First-principles data

When Rb2CdSi in Cmcm, No. 63 is calculated with DFT-r2SCAN, the cell volume per atom is 36.9 Å^3/atom.
We ran rVV10 on C8O4Se2 in Pnnm and found that its cell volume per atom is 14.7 Å^3/atom. In experiments on C8O4Se2 (Pnnm), the volume is 15.39 Å³/atom (diffraction).